Simulation summary

hexagonal MoZrS4 [P-6m2] was studied in r²SCAN+D3(BJ) (remark: doubtful), where its electronic DOS in a window of about ±0.4 eV centered on the Fermi energy equals 0.158 states/eV per atom.
TaZrTe4 [P2/m] was studied in PBE+D3(BJ), where its mean bond length at the Te site for 3-fold coordination equals 2.836 angstrom.
Within HSE06@PBE, a 2D slab of monoclinic ordered W0.5Mo0.5SSe [Cm] (5L) is found to have a conduction band minimum below the vacuum level of 3.75 eV.
Within HSEsol, a 2D slab of hexagonal boron nitride (BN) [P-6m2] (layer number N = 1) is found to have a VBM depth below vacuum of 6.66 eV.
Within PBEsol, the (100) face of orthorhombic cobalt monophosphide (CoP) [Pnma] (10.0-Å-thick slab) is found to have a surface energy γ of 2.33 J/m2.
Within LAK, PdPtTe4 [C2/m] is found to have an electronic DOS in a window of about ±0.4 eV centered on the Fermi energy of 0.402 states/eV per atom.
The (10-10) surface of wurtzite ZnO [P63mc] (5.6 Å film) was studied in LDA, where its conduction band minimum below the vacuum level equals 4.74 eV. Measurements on it find an electron affinity of 4.6 eV ((10-10) face).
Within SevenNet-0 (machine-learned potential), tetragonal ordered LiTa0.5Nb0.5O3 [I4mm] is found to have a volume of 12.9 Å^3/atom.
Within PBEsol, monoclinic TaNb2TiO8 [Pm] is found to have an electronic DOS in a window of about ±0.4 eV centered on the Fermi energy of 0.502 states/eV per atom.
A neutral F interstitial in hexagonal ordered WS0.5Se1.5 [P-6m2] (calculated in a cell of 36 atoms) was studied in PBE+D3(BJ), where its computed occupied-unoccupied gap equals 0.000 eV.
Within PBE, a substitutional Si impurity at the Sb site in cubic Ta3Sb [Pm-3n] (1 out of 8) is found to have a lattice parameter a of 5.280 angstrom, a mean dopant–neighbour distance over the 12 closest atoms of 2.885 angstrom and a volume change per atom of -1.118 %.
Sb substituting for Ge (site 1 of 3) in Ge3Si7 [Cm] (1 in 9) was studied in PBE (remark: doubtful: it includes the strain energy of another functional's geometry), where its substitution energy equals 1.05 eV.
Within r2SCAN, a neutral W vacancy (site 2 of 2) in orthorhombic MoW2N3 [Amm2] (calculated in a cell of 30 atoms) (remark: doubtful: the average over energy may be far from the value at the Fermi level itself, and can even change the other way) is found to have an electronic DOS in a window of about ±0.4 eV centered on the Fermi energy of 0.449 states/eV per atom.
Within r2SCAN, trigonal B3N2P [P3m1] is found to have an electronic DOS in a window of about ±0.4 eV centered on the Fermi energy of 0.022 states/eV per atom.
The (001) face of orthorhombic chromium monoboride (15.9-Å-thick slab) was studied in CHGNet 0.3.0 (machine-learned potential), where its surface energy γ equals 2.23 J/m2.
A (001) surface slab of KO4Cl (roughly 7 angstroms thick) was studied in RPBE, where its VBM depth below vacuum equals 7.35 eV.
Within PET-MAD-S 1.6 (machine-learned potential), orthorhombic zinc(II) chloride is found to have a volume of 25.8 Å^3/atom. Measurements on ZnCl2 (P21/c) find a volume of 25.33 Å³/atom (diffraction).
The (0001) surface of C40 NbSi2 [P6422] (13.2 Å film) was studied in PBE, where its workfunction equals 4.04 eV. As measured, NbSi2 (P6222) has a work function of 4.18 eV (298 K).
Within WC, the (010) face of orthorhombic ordered Sn0.5Si0.5O2 [Cmmm] (12.9-Å-thick slab) is found to have a conduction band minimum below the vacuum level of 6.22 eV.
Within r2SCAN, a (111) surface slab of strontium difluoride (SrF2) (~10 Å thick, outermost F replaced by H) is found to have a VBM depth below vacuum of 5.88 eV.
A 2D slab of orthorhombic ordered W0.5Mo0.5O3 [Amm2] (layer number N = 1) was studied in r²SCAN+rVV10 (remark: doubtful), where its conduction band minimum below the vacuum level equals 8.68 eV.
A substitutional N impurity at the B site (site 1 of 2) in orthorhombic NbScB2 [Pmn2_1] (1 out of 16) was studied in PBE, where its electronic DOS in a window of about ±0.4 eV centered on the Fermi energy equals 0.508 states/eV per atom.
monoclinic ordered AlP0.6Sb0.4 [Cm] was studied in PET-MAD-S 1.6 (machine-learned potential), where its transverse sound velocity vt of the polycrystalline aggregate equals 3.390 km s⁻¹ and its Debye temperature from elastic wave velocities equals 390.1 K.
A substitutional As impurity at the Se site in hexagonal ordered Ta0.5Nb0.5SeTe [P-6m2] (1 out of 8) was studied in PBE, where its electronic DOS in a window of about ±0.4 eV centered on the Fermi energy equals 0.686 states/eV per atom.